Calculated properties

We ran HSE06 on BeZn3S3Te (R3m) and found that its theoretical energy gap is 1.43 eV.
When ordered Cd0.5Zn0.5S(11-20) (R3m) (11.8 Å thick) is calculated with r2SCAN, the theoretical energy gap is 2.29 eV.
We ran PBE on Sn4GeSeTe4(11-20) (R3m) (4.4 Å thick) and found that its theoretical energy gap is 0.81 eV.
When L10 PdHg(110) (6.3 Å thick) is calculated with LDA, the theoretical energy gap is 0.00 eV.
When Rb4HCl3(110) (P4/mmm) (12.9 Å thick) is calculated with PBE+D3(BJ), the theoretical energy gap is 3.12 eV.
When ScZrTiTaO8 (I-4) is calculated with r2SCANh, the theoretical energy gap is 4.02 eV.
We ran PBE on SnPbO2 (P4/nmm) and found that its theoretical energy gap is 0.64 eV.
Experimentally, WS2 (R3m) has an optical gap of 2.07 eV (3R). We ran GFN1-xTB (tight binding) on 3R-WS2 (R3m) and found that its theoretical energy gap is 1.83 eV.
When Cd6MgHg5S6Te6 (P31m) is calculated with r2SCAN+D4, the theoretical energy gap is 0.00 eV.
When CaSO4 (F-43m) is calculated with HSE06@PBE, the theoretical energy gap is 6.68 eV.
When SnPb3Se2Te2 (I4/mmm) is calculated with LDA, the theoretical energy gap is 0.00 eV.
When a (10-10) film of InGaAlAs3 (about 7 Å thick (on the ordered crystal's own axes), with P for the outermost As) is calculated with PBEsol, the theoretical energy gap is 1.16 eV.
When a sheet of SrCa3Cd4Br16 is calculated with HSE06, the theoretical energy gap is 4.55 eV.
We ran HSE06@PBE on Al3As2Sb(100) (Imm2) (4.1 Å thick) and found that its theoretical energy gap is 2.46 eV.
When the (11-20) surface of GeSiCSn (R3m) (7.5 Å film) is calculated with PBE, the theoretical energy gap is 0.15 eV.
When bulk Al2Cu (Al2Cu type, I4/mcm) is measured, the band gap is 0 eV (a metal, no gap). We ran LDA on the (100) surface of Al2Cu (C2/m) (11.9 Å film) and found that its theoretical energy gap is 0.00 eV.
When a two-dimensional (2D) nanosheet of ordered MoSe1.25S0.75 (Cm) (number of layers: 2) is calculated with HSE06@PBE, the theoretical energy gap is 1.67 eV.
When bulk MgSe (zinc blende, F-43m) is measured, the band gap is 4.05 eV (300 K). We ran r2SCAN on rock salt MgSe(001) (8.2 Å thick) and found that its theoretical energy gap is 2.50 eV.
Experimentally, bulk GaN (β, F-43m) has a band gap of 3.23 eV (300 K, direct). When zinc blende GaN(110) (F-43m) (7.9 Å thick) is calculated with HSE06@PBE, the theoretical energy gap is 2.75 eV.
When K4IrO4 (I4/m) is calculated with PBEsol, the theoretical energy gap is 0.29 eV.
When KLiZnS2(100) (I-4m2) (5.9 Å thick) is calculated with PBE, the theoretical energy gap is 1.38 eV.
We ran PBEsol on Zn6SeTe5(100) (C2) (19.1 Å thick) and found that its theoretical energy gap is 1.42 eV.
In the lab, Zr2N2S (P63/mmc) shows an optical gap of 2.9 eV (film, nanostructure, 99 nm, ellipsometry). We ran PBE on beta-Zr2N2S and found that its theoretical energy gap is 0.52 eV.
We ran HSE06@PBE on the (010) surface of K4HfCS6 (Imm2) (17.0 Å film) and found that its theoretical energy gap is 2.72 eV.